NbWAu₈ [No. 65] | HSE03 | calculated band gap: 0.00 eV
BeHF [No. 24] | DFT-r2SCAN | calculated band gap: 6.95 eV
ordered In₀.₂₅Ga₀.₇₅P₀.₅As₀.₅ [No. 115] | mTASK | calculated band gap: 1.79 eV
AcKSe₂ [No. 166], -2% (0001) biaxial strain | DFT-HSE06 | calculated band gap: 3.21 eV
Au₂HfCl₂Br₄ [No. 12], in the unit cell of Tl₂HfCl₂Br₄ | DD-r2SCANH | calculated band gap: 3.04 eV
RbLi₂BiBr₃Cl₃ [No. 1], +0.5% (100) biaxial strain | DFT-HSE06 | calculated band gap: 4.50 eV
Al3PSb2 [P3m1] | HISS+SOC | calculated band gap: 1.14 eV
RbGeAs [No. 156], in the unit cell of KGeAs | DFT-PBEsol | calculated band gap: 0.27 eV
Si2CGe [I-42d] | DFT-HSE06 | calculated band gap: 1.16 eV
Zr₆CuP₂ [No. 189] | DFT-PBEsol | calculated band gap: 0.00 eV
AlLa₂Y [No. 99] | HISS+SOC | calculated band gap: 0.00 eV
SnVTe₄ [No. 187] | PBEsol+DMFT | calculated band gap: 0.00 eV
ordered AgSn₀.₅Ge₀.₅Te₂ [No. 42] | DFT-r2SCAN | calculated band gap: 0.00 eV
4H-zinc(II) sulfide [No. 186] | vdW-DF | calculated band gap: 2.14 eV [experiment: band gap 3.85 eV (4H)]
ordered Ga₀.₁₂₅Al₀.₈₇₅N [No. 156] | DFT-HSE06 | calculated band gap: 4.88 eV
NaLiTa2S4 [P-3m1], -0.5% biaxial strain in the (0001) plane | DD-PBE0 | calculated band gap: 1.02 eV
ordered AuIn₀.₅Al₀.₅SSe [No. 1] | TM | calculated band gap: 1.70 eV
strontium trisulfide [No. 113] | DFT-HSE06 | calculated band gap: 2.64 eV
ordered In₀.₅Ga₀.₅P₀.₅As₀.₅ [No. 17] | revPBE0 | calculated band gap: 1.76 eV
LaCdSi [No. 109] | DFT-r2SCAN | calculated band gap: 0.00 eV
Ta2MoSe4Te2 [P3m1], -2.4% uniaxial strain along [11-20] | HISS | calculated band gap: 0.00 eV
SrZn₂CdGa [No. 107] | rev-vdW-DF2 | calculated band gap: 0.00 eV
KInO₂ [No. 160] | DFT-HSE06 | calculated band gap: 3.74 eV
Ba₂CdBi₂ [No. 36] | HSE12s | calculated band gap: 0.46 eV
NiCu [Pm-3m] | GW (G0W0@PBEsol) | calculated band gap: 0.00 eV
ordered AlI₀.₅Cl₀.₅Br₂ [No. 1] | evGW0@PBEsol | calculated band gap: 5.34 eV
Ge₄C [No. 160] | HSE12 (remark: doubtful) | calculated band gap: 0.21 eV
lanthanum sulfofluoride [No. 187] | DD-r2SCANH+SOC | calculated band gap: 3.10 eV [experiment: LaSF (P4/nmm): band gap 2.71 eV (powder, diffuse reflectance)]
BSb [P42/mnm] | HLE16 | calculated band gap: 1.11 eV
Ti4Ta4SiGe3 [Amm2], -2.4% biaxial strain in the (100) plane | DFT-HSE06 | calculated band gap: 0.00 eV
Ba₃Sc₄O₉ [No. 148], +3% (112̄0) biaxial strain | DFT-HSE06 | calculated band gap: 4.86 eV
K2ThBr6 [P-31m] | MS0 | calculated band gap: 4.50 eV